* C₁₅H₂₂O₃ (P1, no. 1): r²SCAN+rVV10 cell volume per atom 8.2 A^3/atom [observed: volume = 8.65 Å³/atom (123 K, diffraction)]